DFT results

r2SCAN predicts that Bi6TeO12 [R-3] has a unit cell dimension a of 10.46 Å, a cell parameter along the c axis of 9.354 Å, a ρ of 8.837 g/cc and an average nearest-neighbor distance of 2.093 Å.

In the lab, unstrained Zn2SiO4 (I-42d) shows a = 7.007, c = 6.464 Å (diffraction structure refinement). In the lab, unstrained Zn2SiO4 (willemite, R-3) shows a density of 3.9 g/cm³. PBEsol gives zinc silicate-II (-2% uniaxial deformation along [001]) a unit cell dimension a of 7.090 Å, a cell parameter along the c axis of 6.309 Å, a ρ of 4.668 g/cc, an average nearest-neighbor distance of 1.736 Å, a shortest Zn–neighbor distance in the first coordination shell of 1.959 Å and a largest Zn–ligand distance in the first coordination shell of 1.962 Å.

rVV10 gives V4Nb2MoWTe16 [Amm2] a unit cell dimension a of 13.88 Å, a b-axis length of 7.328 Å, a cell parameter along the c axis of 12.69 Å, a ρ of 6.973 g/cc and an average nearest-neighbor distance of 2.761 Å.

PBEsol predicts that MgZnSSe [R3m] has a unit cell dimension a of 3.996 Å, a cell parameter along the c axis of 19.54 Å, a ρ of 3.700 g/cc and an average nearest-neighbor distance of 2.384 Å.

In experiments on Hg2SO4 (P2/c), a = 6.28, b = 4.427, c = 8.367 Å (X-ray diffraction, on the paper's own axes). r2SCAN+D3(BJ) predicts that Hg2SO4 [P2/c] (-1.2% biaxial strain in the (001) plane) has a unit cell dimension a of 6.260 Å, a b-axis length of 4.341 Å, a cell parameter along the c axis of 8.500 Å, a ρ of 7.160 g/cc, an average nearest-neighbor distance of 1.683 Å and a shortest Hg–neighbor distance in the first coordination shell of 2.200 Å.

As measured, C2H3N (Cmc21) has a = 6.187, b = 5.282, c = 7.887 Å (206 K, diffraction, on the paper's own axes). HSE06+D3 predicts that beta-acetonitrile (MeCN) [Cmc21] (+1.5% uniaxial deformation along [010]) (remark: doubtful: two programs disagree under rVV10) has a unit cell dimension a of 5.977 Å.

r2SCAN gives HfZrB [P2/m] a unit cell dimension a of 5.518 Å, a b-axis length of 3.181 Å, a cell parameter along the c axis of 11.47 Å, a ρ of 9.373 g/cc, an average nearest-neighbor distance of 2.477 Å and a cell angle beta (conventional cell) of 99.03 deg.

PBEsol predicts that HfNi6Ge6 [P6/mmm] has a unit cell dimension a of 5.037 Å, a cell parameter along the c axis of 7.730 Å, a ρ of 9.448 g/cc and an average nearest-neighbor distance of 2.440 Å.

r2SCAN gives Be2Sn2P3As [C2] a unit cell dimension a of 12.24 Å, a b-axis length of 5.458 Å, a cell parameter along the c axis of 5.459 Å, a ρ of 4.299 g/cc, an average nearest-neighbor distance of 2.286 Å and a cell angle beta (conventional cell) of 116.3 deg.

r2SCAN gives W2Pt2AlCu [P21/m] (ε_biax = -2% in the (001) plane) a unit cell dimension a of 5.354 Å, a b-axis length of 2.692 Å, a cell parameter along the c axis of 12.01 Å, a ρ of 16.28 g/cc, an average nearest-neighbor distance of 2.628 Å and a shortest W–neighbor distance in the first coordination shell of 2.674 Å.

r2SCAN gives Hf2TiNi4Ge4 [Immm] a unit cell dimension a of 3.879 Å, a b-axis length of 6.414 Å, a cell parameter along the c axis of 12.73 Å, a ρ of 9.753 g/cc, an average nearest-neighbor distance of 2.458 Å and a shortest Ge–neighbor distance in the first coordination shell of 2.348 Å.

Measurements on NbCr2 (C15, Fd-3m) at ambient pressure find a density of 7.7 g/cm³ (298 K). Measurements on NbCr2 (MgCu2 type, Fd-3m) at ambient pressure find a = 6.99 Å. r2SCAN predicts that C15 NbCr2 [Fd-3m] (P = 1.5 GPa) has a unit cell dimension a of 6.883 Å, a ρ of 8.020 g/cc, an average nearest-neighbor distance of 2.574 Å, a shortest Nb–neighbor distance in the first coordination shell of 2.854 Å, a largest Nb–ligand distance in the first coordination shell of 2.981 Å and a ΔV/V_0 of -0.602 %.

r2SCAN predicts that Y2Ni3ZnGe4 [P-4m2] (at 12 GPa) has a unit cell dimension a of 3.941 Å, a cell parameter along the c axis of 9.629 Å, a ρ of 7.882 g/cc, an average nearest-neighbor distance of 2.439 Å, a shortest Ge–neighbor distance in the first coordination shell of 2.253 Å and a largest Ge–ligand distance in the first coordination shell of 2.404 Å.

r2SCAN+rVV10 predicts that Hf4ZrSTe9 [Cm] has a unit cell dimension a of 24.51 Å, a b-axis length of 3.938 Å, a cell parameter along the c axis of 9.609 Å, a ρ of 7.266 g/cc, an average nearest-neighbor distance of 2.810 Å and a cell angle beta (conventional cell) of 101.9 deg.

r2SCAN gives Mg3Y2CuAu [Amm2] a unit cell dimension a of 3.548 Å, a b-axis length of 4.450 Å, a cell parameter along the c axis of 20.61 Å, a ρ of 5.218 g/cc, an average nearest-neighbor distance of 2.881 Å and a shortest Y–neighbor distance in the first coordination shell of 2.952 Å.

r2SCAN+D3(BJ) predicts that VPt2S2Se4 [P3m1] (FM state) has a unit cell dimension a of 3.592 Å, a cell parameter along the c axis of 16.09 Å, a ρ of 7.581 g/cc and an average nearest-neighbor distance of 2.469 Å.

Experimentally, C20H16Cl4Cu4N4 (P-1) has a = 7.425, b = 9.423, c = 9.496 Å (293 K, X-ray diffraction, on the paper's own axes). r2SCAN+D3(BJ) predicts that C20H16Cl4Cu4N4 [P-1] (remark: doubtful: two programs disagree under rVV10) has a unit cell dimension a of 7.188 Å.

r2SCAN gives Zr2RuGe2 [P4/mbm] a unit cell dimension a of 6.474 Å, a cell parameter along the c axis of 4.168 Å, a ρ of 8.151 g/cc, an average nearest-neighbor distance of 2.590 Å, a shortest Zr–neighbor distance in the first coordination shell of 2.711 Å and a largest Zr–ligand distance in the first coordination shell of 3.388 Å.

In the lab, Ba2UMnO6 (Fm-3m) shows a = 8.469 Å ((NH4)3FeF6 type). PBEsol gives Ba2UMnO6 [Fm-3m] a unit cell dimension a of 8.355 Å, a ρ of 7.556 g/cc and an average nearest-neighbor distance of 2.259 Å.

PBE+U predicts that BaFeNO5 [Cm] has a unit cell dimension a of 5.720 Å, a b-axis length of 14.61 Å, a cell parameter along the c axis of 6.376 Å and a cell angle beta (conventional cell) of 90.10 deg.

r2SCAN gives Ba2Ag4CuGe3 [P-4m2] a unit cell dimension a of 4.624 Å, a cell parameter along the c axis of 10.61 Å, a ρ of 7.231 g/cc, an average nearest-neighbor distance of 2.822 Å, a shortest Ge–neighbor distance in the first coordination shell of 2.626 Å and a largest Ge–ligand distance in the first coordination shell of 2.691 Å.

r2SCAN+D3(BJ) predicts that OsBi6O12 [R-3] has a unit cell dimension a of 10.27 Å, a cell parameter along the c axis of 9.298 Å, a ρ of 9.597 g/cc and an average nearest-neighbor distance of 2.096 Å.

PBEsol gives Na2LiSbS4 [I-4] (I-4 configuration, 100% heteroatomic pairs) a unit cell dimension a of 6.854 Å, a cell parameter along the c axis of 7.972 Å, a ρ of 2.686 g/cc and an average nearest-neighbor distance of 2.509 Å.

Experiment gives HfCo2Sn (Fm-3m) a = 6.201 Å (AlCu2Mn type, powder) and a density of 11.56 g/cm³ (AlCu2Mn type, X-ray density). PBEsol gives Heusler HfCo2Sn a unit cell dimension a of 6.165 Å, a ρ of 11.77 g/cc and an average nearest-neighbor distance of 2.670 Å.